PET-OMat-S+D3(BJ) (machine-learned potential) run on 1T-PtS2 (remark: doubtful: it relaxed to a cell whose proportions differ from the given one's by over 8%) finished: volume = 17.2 Å³/atom [experiment: volume = 18.26 Å³/atom (diffraction)]
r2SCAN meta-GGA run on BeCdZnSe3 (space group Imm2), -1.2% uniaxial strain along [010] finished: volume = 22.5 Å³/atom
DFT (PBEsol) run on Pd3Co2 (space group Cmmm) finished: volume = 13.2 Å³/atom
r²SCAN+D3(BJ) run on TaPt2S2Se4 (space group P3m1), [11-20] axis strained uniaxially by +1% finished: volume = 21.3 Å³/atom